Calculated properties

Calculations on BiSbSTe2 (R3m) with revPBE+D3 yield a volume per atom of 31.1 Å3/atom.
With DFT-LDA, we obtain for OsRuFe6C8 (R3) a volume per atom of 8.6 Å3/atom.
With PET-OMat-S (machine-learned potential), we obtain for MnBi (manganese bismuth) (P63/mmc) a volume per atom of 23.2 Å3/atom. When it is measured, the volume is 24.50 Å³/atom (diffraction).
Calculations on Mo3FeCo2B3 (Amm2) with GGA-PBEsol yield a volume per atom of 10.1 Å3/atom.
Calculations on zinc-blende AlP (F-43m) with PBE+D4 yield a volume per atom of 20.3 Å3/atom.
Calculations on Pd2Se2TeS (P21) with GGA-PBEsol yield a volume per atom of 22.9 Å3/atom.
With r2SCAN meta-GGA, we obtain for Si8Ge3C3Sn2 (P3m1) a volume per atom of 18.5 Å3/atom.
With rigid-ion Morse (force field), we obtain for GeSi2O6 (C2) a volume per atom of 13.7 Å3/atom.
With GGA-PBEsol, we obtain for Cd2P3I (C2/c) a volume per atom of 23.4 Å3/atom. When Cd2P3I (Cc) is measured, the volume is 23.74 Å³/atom (diffraction).
With GFN1-xTB (tight binding), we obtain for ZrMoTi6S16 (Immm) (remark: doubtful: it relaxed to a cell whose proportions differ from the given one's by over 8%) a volume per atom of 19.1 Å3/atom.
With r²SCAN+D3(BJ), we obtain for BSb (boron antimonide) (F-43m) a volume per atom of 17.9 Å3/atom.
Calculations on ordered Sn0.5Ge0.5O2 (I41md) with TPSS yield a volume per atom of 11.1 Å3/atom.